Simulation summary

MgCd2ZnO4 (Imma); hybrid DFT (HSE06); calculated Eg^dir: 1.92 eV
Mn₂Sc₂O₇ (Fd3̄m); DFT (r2SCAN); max. atomic moment: 2.54 μ_B; volume magnetization μ0M: 0.64 T; energy of the lowest non-ferromagnetic order relative to the ferromagnetic state: 1 meV per magnetic atom
magnesium thiochromite (Fd3̄m); DFT (r2SCAN); formation energy: -1.2 eV per atom
β-LaNi₅H₇; DFT (r2SCAN) (remark: the magnetic order is undecided); max. atomic moment: 0.36 μ_B; volume magnetization μ0M: 0.00 T; abs(P(EF)): 0.00 %; energy of the lowest non-ferromagnetic order relative to the ferromagnetic state: -3 meV per magnetic atom
tetragonal barium peroxide; DFT (r2SCAN); density: 5.65 g/cc; energy above the convex hull of competing phases: -188 meV/atom; cohesive energy per atom: 4.66 eV per atom; vs measured: density 5.43 g/cm³ (tetragonal)
Ti₂VO₄ (P4₁22); r2SCAN+U; volume: 11 A^3/atom
Au₂ThF₈ (P1̄); r2SCAN+rVV10; bulk elastic modulus: 31 GPa
MgVO₃ (Cmcm); hybrid DFT (HSE06); HSE06 bulk modulus: 121 GPa; shear modulus (HSE06): 39 GPa; E (HSE06): 106 GPa
LiCu2Se2 (P-3m1); DFT (r2SCAN); bulk elastic modulus: 51 GPa
ordered CuAlTe₁.₅S₀.₅ (C2); DFT (r2SCAN); largest eigenvalue of κ_lat (r2SCAN, phonon BTE, T = 300 K): 7.64 W/mK
Zn2GeS4 (I-42m); DFT (r2SCAN); density: 3.70 g/cc; energy above the convex hull of competing phases: 6 meV/atom
Gd₅Te₇ (311̄) surface (C2/m); DFT (r2SCAN); surface energy: 0.4 J/m²
Dy2VO5 (P21/c); r2SCAN+U; volume: 13 A^3/atom
Mn₆RhPt (P4/mmm); r2SCAN, for the best-conducting or the mean polarisation (remark: above a zero of ε1 at 0.66 eV that is too damped to count); first plasmon energy Ep (best-conducting or mean polarisation): 10.84 eV
skutterudite Sn₃Ir₂S₃; DFT (r2SCAN); largest eigenvalue of κ_lat (r2SCAN, phonon BTE, T = 300 K): 10.95 W/mK
rhombohedral perovskite lanthanum aluminate; hybrid DFT (HSE06); a-axis lattice thermal conductivity at 300 K (BTE, HSE06): 8.38 W/mK; BTE-calculated LTC along the b axis at 300 K using HSE06: 8.38 W/mK; lattice part of the thermal conductivity parallel to c at 300 K (Boltzmann transport theory, HSE06 hybrid DFT): 10.80 W/mK; MFP below which phonons contribute 50% of κ_lat at 300 K (HSE06, BTE): 3.9 nm; isotropic average of κl at 300 K in the absence of isotopic disorder (HSE06 Boltzmann transport calculation): 9.19 W/mK; 4-phonon scattering normalised by total scattering for heat-transporting modes at 300 K (phonon Boltzmann equation, HSE06 hybrid DFT): 9.9 %; vs measured: thermal conductivity 9 W/(m K) (295 K), thermal conductivity 11.5 W/(m K) (295 K, dc heated bar)
Ho₂Mg₃Ni₂ (101) surface (Cmmm), no spin; DFT (r2SCAN); surface energy: 1.0 J/m²
perovskite dysprosium indate; r2SCAN+rVV10; density: 8.45 g/cc; energy above the convex hull of competing phases: 27 meV/atom
Sc₃MoB₇ (Cmcm); DFT (r2SCAN); formation energy: -0.8 eV per atom
chalcopyrite copper aluminum disulfide; DFT (r2SCAN); r2SCAN BTE lattice thermal conductivity along c at 300 K: 6.90 W/mK
Pb₃O₂Se (Cmcm); r2SCAN+rVV10; volume: 24 A^3/atom
gadolinium aluminate perovskite (Pnma), temperature: 300, grain: 20, mass of: Al, mass: 45.0; Boltzmann equation in r2SCAN, with Al's mass set to 45; r²SCAN BTE mode-averaged phonon linewidth normalized by frequency at 300 K with mass substitution on one element: 1.93 %; relative coherence contribution to the lattice thermal conductivity at 300 K (BTE, r2SCAN, one element's mass changed): 5.47 %; four-phonon contribution to the total scattering rate of heat-carrying phonons at 300 K with one element's mass modified (BTE, r2SCAN): 5.1 %; κ-weighted median phonon MFP at 300 K with mass substitution on one element (Boltzmann transport, r2SCAN meta-GGA): 87.3 nm
ordered ZnSe₀.₂S₀.₈ (I4̄m2); r2SCAN+rVV10; calculated Eg^dir: 2.41 eV
nickel pyrovanadate (P2₁/c); r2SCAN+U; formation energy: -2.0 eV per atom